DFT results

Experimentally, undoped AgInTe2 (I-42d) has a band gap of 1.04 eV. At the HSE12s level, a P-on-In substitution (P$_{In}$) in chalcopyrite AgInTe$_2$ (on 1 of 8 sublattice sites) shows a calculated width of the largest electronic gap close to E$_F$ of 0.776 eV and a calculated HOMO-LUMO gap of 0.776 eV.
At the hybrid DFT (HSE06) level, Cd$_2$P$_2$O$_7$ (P$\bar{1}$) shows a calculated width of the largest electronic gap close to E$_F$ of 4.746 eV and a calculated HOMO-LUMO gap of 4.746 eV.
According to HSE06+SOC, neutral Y on the Na site (Y$_{Na}$) (site 1 of 2) in Na$_2$YScSe$_4$ (P2/m) (32-atom supercell) (remark: doubtful: the run may have ended in a false, metastable or unconverged electronic or spin state) has a calculated width of the largest electronic gap close to E$_F$ of 1.749 eV and a calculated HOMO-LUMO gap of 0.000 eV.
According to HSEsol, a neutral missing Se atom (v$_{Se}$) (site 8 of 8) in In$_3$Ga$_5$Se$_8$ (P3m1) (64-atom supercell) has a calculated width of the largest electronic gap close to E$_F$ of 0.877 eV and a calculated HOMO-LUMO gap of 0.877 eV.